First-principles data

At the DFT (r2SCAN) level, orthorhombic BaLa₂Ru (Pmmn, No. 59) shows an average volume per atom of 38.8 A^3/atom.
Experiment gives CdS (F-43m) a volume of 24.81 Å³/atom (diffraction). According to the RPA on the volume (on r2SCAN's orbitals), zincblende CdS has a RPA equilibrium volume of 25.05 A^3/atom.
At the Boltzmann equation in the hybrid HSE06 level, Ni2GeO4 (Fd-3m) (remark: without scattering by spins) shows a κL,max/κL,min at 300 K (HSE06, BTE) of 1.00, a lattice thermal conductivity along the least conductive direction at 300 K (BTE, HSE06) of 34.67 W m-1 K-1 and an orientationally averaged κph at T = 300 K from the BTE with HSE06 force constants of 34.67 W m-1 K-1.
According to DFT (r2SCAN), hexagonal LaHgPb (P6₃/mmc, No. 194) has an average volume per atom of 29.8 A^3/atom.
Experiment gives SrMg3SiN4 (I41/a) a band gap of 3.9 eV (approximate). According to hybrid DFT (HSE06), tetragonal SrMg₃SiN₄ (I4₁/a, No. 88) has a computed direct gap Eg^dir of 4.15 eV, a computed SOC-corrected band gap of 3.80 eV, a density of 3.63 g/cm^3 and an energy above the convex hull of competing phases of -46 meV atom⁻¹.
At the the Boltzmann equation for a metal (r2SCAN, scaled by Ziman's formula, with PBEsol's spin-orbit correction) level, tetragonal Zr₈Sn (I4/mmm, No. 139) shows a ρph(77 K) from Ziman's formula (r2SCAN, with any SOC correction) of 16.42 μΩ·cm.
According to phonons alone in r2SCAN, at 300 K, BaPd2SnAs (I4/mmm) has an electron MFP at 300 K from r²SCAN of 7.9 nm.
At the DFT (r2SCAN) level, hexagonal Zr₆CuBi₂ (P-62m, No. 189) shows a density of 8.46 g/cm^3, an energy above the convex hull of competing phases of -36 meV atom⁻¹, a cohesive energy (E_coh) of 5.10 eV/atom and a DOS(EF) of 0.76 per eV per atom.
According to DFT (r2SCAN), orthorhombic La₂Y₂As₃S (Cmmm, No. 65) has a formation energy of -1.93 eV/atom.
According to DFT (r2SCAN), PtGaSn (F-43m) has a net magnetic moment μ of 0.00 μB per atom.
According to r2SCAN+rVV10, harmonic, orthorhombic Ba₂La₂Se₅ (Cmce, No. 64) has a DFT (r2SCAN) frequency of the lowest-lying period-doubling lattice mode (imaginary taken as negative) of 26 cm-1, a highest optical phonon frequency at the Gamma point calculated with r2SCAN without LO/TO splitting of 188 cm-1, a minimum optical phonon frequency at q = 0 (r2SCAN, imaginary given as negative) of 46 cm-1, a mean vibrational frequency from the r²SCAN functional of 111 cm-1, a zero-point vibrational energy (ZPVE) from the r2SCAN meta-GGA of 20.7 meV atom⁻¹ and an upper bound of the lowest-frequency phonon gap divided by its lower bound (r²SCAN including dispersion interactions, 1 without a gap) of 1.
At the Boltzmann equation in r2SCAN, with P's mass set to 74.9 level, orthorhombic NaGe₃P₃ (Pmc2₁, No. 26) (temperature: 300, mass of: P, mass: 74.9) shows a r2SCAN Boltzmann-transport lattice thermal conductivity κ_lat at 300 K, averaged over x, y and z, with the mass of one element artificially changed of 3.90 W m-1 K-1, a largest principal value of the r2SCAN BTE lattice thermal conductivity tensor at 300 K with the mass of one element artificially altered of 9.18 W m-1 K-1, a r2SCAN BTE phonon thermal conductivity κph in the direction of poorest heat conduction at 300 K, with one element assigned a different mass of 0.70 W m-1 K-1, a ratio of maximum to minimum directional lattice thermal conductivity at 300 K from the Boltzmann transport equation with r2SCAN and an altered atomic mass for one element of 13.04, a κ_lat (avg., isotopically pure, 300 K, r2SCAN-BTE, mass of one element modified) of 4.00 W m-1 K-1 and an average frequency-normalised phonon broadening at 300 K from Boltzmann transport in r2SCAN with a modified mass for one element of 1.24 %.
According to DFT (r2SCAN), hexagonal WRu₃ (P6₃/mmc, No. 194) has a bulk modulus B0 of 335 GPa.
According to strained cells' levels (r2SCAN, without spin-orbit coupling), tetragonal HgBeTe₂ (I-42d, No. 122) has a CBM deformation potential E_def of 3.8 eV.
At the hybrid DFT (HSE06) level, AlTaO4 (Pbcn) shows a net magnetic moment μ of 0.00 μB per atom.
At the r2SCAN+rVV10 level, monoclinic Ag₂BeSiS₄ (Pc, No. 7) shows an average volume per atom of 19.0 A^3/atom.
At the DFT (r2SCAN) level, cubic CaRh₃C (Pm-3m, No. 221) shows a formation energy of -0.29 eV/atom.
According to DFT (r2SCAN), hexagonal Sc₂O₂Se (P6₃/mmc, No. 194) has a lattice thermal conductivity along the most conductive direction at 300 K (BTE, r2SCAN) of 13.48 W m-1 K-1.
At the DFT (r2SCAN) level, RuCu2Al7 (P4/mnc) shows a formation energy of -0.35 eV/atom.
At the rev-vdW-DF2 level, rhombohedral Pr₂Th₃ (R-3m, No. 166) shows a density of 9.95 g/cm^3, an energy above the convex hull of competing phases of 17 meV atom⁻¹ and a DOS(EF) of 1.39 per eV per atom.
According to G0W0 from r2SCAN, before the exciton, monoclinic K₃ThF₇ (Cm, No. 8) has a computed Eg (G0W0, no excitonic correction) of 10.51 eV.
At the DFT (r2SCAN) level, a hexagonal Li₂Ni₁₂Si₇(12-31) slab (P-6, No. 174) (NM calculation) shows a surface energy σ of 1.67 J/m².
According to r2SCAN+U with the gap of HSE06, with independent particles, Mg2VO3 (P-3m1) has an extinction coefficient k of the film at 193 nm of 0.09 and a refractive index n of the film at 193 nm of 2.01.
According to DFT (r2SCAN), cubic Sc₂InAl (Fm-3m, No. 225) has a density of 4.62 g/cm^3, an energy above the convex hull of competing phases of 53 meV atom⁻¹, a cohesive energy (E_coh) of 3.97 eV/atom and a DOS(EF) of 0.46 per eV per atom.
According to the Bethe-Salpeter equation (on r2SCAN's bands), scheelite-type CaSeO₄ has a lowest singlet exciton binding energy from the Bethe–Salpeter equation of 1.488 eV, a singlet–triplet energy gap ΔEST of 534.3 meV, an oscillator strength f of the lowest-energy bright exciton, maximized over light polarization of 0.5 per nm³, a total oscillator strength f_tot of the first bright exciton of 0.34 per nm³, an energy difference ΔE between the first non-dark singlet state and the lowest singlet state of 147 meV and a splitting between the lowest singlet and the lowest bright exciton of 147 meV.
According to r2SCANh, monoclinic Sr₅Ta₂O₁₀ (P2₁, No. 4) has a computed electronic band gap of 4.68 eV.
According to DFT (r2SCAN), tetragonal Ti₃WC₄ (I4/mmm, No. 139) has a net magnetic moment μ of 0.00 μB per atom.
At the r2SCAN+rVV10 level, tetragonal HfNbSn (I4/mmm, No. 139) shows a G of 41 GPa and a Young's modulus (Y) of 112 GPa.
At the a photodiode's simulation (drift-diffusion, with HSE06's gap and carriers and r2SCAN+rVV10's spectrum) level, tetragonal KLiS (P4/nmm, No. 129) shows a bandwidth-efficiency product of 0.00 GHz and a QE at 850 nm of 0.00 %.
At the DFT (r2SCAN) level, AlSiAs (R3m) shows a density of 3.26 g/cm^3, an energy above the convex hull of competing phases of 76 meV atom⁻¹ and a cohesive energy (E_coh) of 4.05 eV/atom.
According to HSE06 with spin-orbit coupling where it matters, over all directions, Mg2Al2S5 (P-3m1) has an electron effective mass of 0.45 m0.
According to at 0 K, r2SCAN, orthorhombic LiRa₃Zr₅Ta₃O₂₁ (Cmc2₁, No. 36) has a maximum clamped Pockels coefficient r^S of 2.18 pm/V, a maximum clamped n³r/ε (ε along the applied field) of 0.57 pm/V and a clamped Pockels figure of merit n³r maximised over direction of 19.4 pm/V.